DFT results

1. Co-Pd compound CoPd in R-3m: MEAM (force field) E − E(P3m1) -53.60 meV/atom
2. WS2 in P63/mmc, +2.4% biaxial strain in the (0001) plane, other dimensions held: MACE-MPA-0+D3(BJ) (machine-learned potential) strain energy 19.39 meV/atom, mean in-plane stress σ∥ (positive = tensile) 6.751 GPa
3. Al2CS in R3m, ε_biax = -2.4% in the (0001) plane: HSE06@PBE calculated band gap 1.62 eV
4. platinum nickel germanide (PtNi3Ge4) in Pmc21, [100] axis strained uniaxially by +4.5%: LDA longest Ge–neighbour distance in the first coordination sphere 2.989 Å, ⟨ε⊥⟩ -1.653 %
5. copper indium aluminum oxide (Cu2InAlO4) in P-3m1: PBE formation energy from the elements -1.48 eV atom⁻¹
6. Al2PAs in P3m1, [0001] axis strained uniaxially by -3%: PBEsol min. optical phonon freq. at Γ (imag. as negative) 75.88 cm⁻¹, average high-frequency dielectric constant 8.952
7. cadmium zinc sulfide (Cd2ZnS3) in Imm2: PBE (remark: without LO-TO splitting) highest optical phonon frequency at Γ 298 cm⁻¹
8. vacancy-ordered double perovskite K2TiCl6 in Fm-3m: WC (remark: doubtful) electron effective mass 2.10 m₀
9. rock-salt scandium mononitride in Fm-3m, using the HfN cell parameters: PBE mean nearest-neighbor separation 2.274 Å, ⟨dNN⟩ (Sc site, 6-fold coordination) 2.274 Å
10. indium gallium sulfide (InGaS2), two-dimensional (2D) nanosheet, using the InGaSe2 cell parameters: HSE06 calculated lowest direct bandgap 1.964 eV
11. vanadium iron oxide (VFeO3) in R3, using the CrFeO3 cell parameters: revPBE DOS near EF (about ±0.2 eV) 0.872 states/eV per atom, maximum atom-resolved spin moment 3.593 μB
12. hcp gold, [1-100]–[0001] shear strain: +5.4%: r2SCAN (remark: doubtful) strain energy 3.993 meV/atom
13. Cu6AlGe in Pmm2, -1% biaxial strain in the (100) plane: PBE+D3 DOS near EF (about ±0.2 eV) 0.265 states/eV per atom
14. magnesium zinc fluoride (MgZnF4) in I41/amd, P = 5 GPa: PBE+D3 mean atomic volume 10.1 Å^3/atom
15. ScSbSe2Te, sheet: PBE mean 2D Young's modulus 61.43 N/m
16. CuPt7 in Fm-3m: GFN1-xTB (tight binding) mean atomic volume 16.8 Å^3/atom; vs experiment: volume 14.77 Å³/atom (diffraction)
17. Pt-Rh-Ni-Al compound PtRh2Ni3Al6 in Pmm2, ε_biax = +3% in the (100) plane: PBEsol DOS near EF (about ±0.4 eV) 0.407 states/eV per atom, strain energy 16.29 meV/atom, mean in-plane stress σ∥ (positive = tensile) 7.203 GPa
18. hafnium platinum sulfide (HfPtS4), two-dimensional (2D) nanosheet, under an in-plane biaxial strain of +1.5%: HSE03 calculated band gap 1.53 eV
19. magnesium cadmium oxide (Mg3CdO4) in Pm-3m, ε_biax = -0.5% in the (111) plane: PBE strain energy 0.589 meV/atom, mean in-plane stress σ∥ (positive = tensile) -1.562 GPa
20. Bi2Al4O9 in Pbam, +1% uniaxial strain along [010]: PBE lattice parameter a 7.770 Å, cell length b 8.324 Å, cell length c 5.756 Å, ρ_calc 5.975 g/cm^3, mean nearest-neighbor separation 1.872 Å, shortest Bi–neighbor distance in the first coordination shell 2.176 Å; vs experiment: Bi2Al4O9 (Pbam): a = 7.712, b = 8.112, c = 5.708 Å (diffraction, on the paper's own axes); unstrained Bi2Al4O9 (Pbam): density 6.12 g/cm³
21. orthorhombic molybdenum hemicarbide: PBEsol calculated band gap 0.00 eV; vs experiment: band gap 0 eV (alpha-Mo2C, orthorhombic, a metal, no gap)
22. niobium tungsten molybdenum silicide (NbWMoSi6) in Fmm2: PBEsol formation energy from the elements -0.54 eV atom⁻¹
23. beryllium zinc oxide (Be5ZnO6) in Cm: SevenNet-0+D3(BJ) (machine-learned potential) G_Hill 106.8 GPa, isotropic Young's modulus in the Voigt–Reuss–Hill (VRH) scheme 271.2 GPa
24. indium scandium oxide (InScO3) in R-3c: r²SCANh calculated band gap 3.33 eV